Simulation summary

## H2CdO2 in No. 164
LDA results
computed bandgap: 1.56 eV
experiment: H2CdO2 (P-3m1): band gap 4.45 eV (nanostructure, 40 nm, optical absorption)

## Ge3Si in No. 115, +4.5% strain along the [001] axis, no transverse cell relaxation
PBE results
computed bandgap: 0.00 eV

## W2NbC3 in No. 187
PBEsol results
computed bandgap: 0.00 eV

## C15 ZrMo2 in No. 227, (001)-plane biaxial strain: -2.4%
RPBE results
computed bandgap: 0.00 eV
experiment: unstrained ZrMo2 (Laves, Fd-3m): band gap 0 eV (a metal, no gap)

## CdMgS2 in P3m1
r2SCAN results
computed bandgap: 2.48 eV

## GaAlSb2 in No. 115, under an applied pressure of 6 GPa
GW (G₀W₀@PBEsol) results
computed bandgap: 1.12 eV

## BN in No. 216, (001)-plane biaxial strain: -3%
HSE06@PBE results
computed bandgap: 5.48 eV
experiment: unstrained BN (cubic, F-43m): band gap 6.1 eV (single crystal, indirect, absorption onset, reflectance and transmittance)

## Ta2VN3 in No. 187
PBEsol results
computed bandgap: 0.00 eV

## ZrTaGe2 in No. 123
PW91 results
computed bandgap: 0.00 eV

## Cs2AuSbCl6 in No. 225, constrained to the Cs2AgSbCl6 lattice
HSE06 results
computed bandgap: 1.01 eV

## TaVMoC2 in R3m
LDA results
computed bandgap: 0.00 eV

## Mg2SiGeO6 in No. 146
HSE06@PBE results
computed bandgap: 6.54 eV

## TiSiC2 in No. 156, under uniaxial strain of +2% in the [0001] direction
PBEsol results
computed bandgap: 1.04 eV

## P-Ti3AlC, (001)-plane biaxial strain: -1.5%
PBE results
computed bandgap: 0.00 eV

## PdTe2 in P-3m1, +1.6% biaxial strain in the (0001) plane
PBEsol results
computed bandgap: 0.00 eV
experiment: unstrained PdTe2 (P-3m1): band gap 0 eV (a metal, no gap)

## CaPd2Si2 in I4/mmm, on the lattice of CaPd2As2
r2SCAN results
computed bandgap: 0.00 eV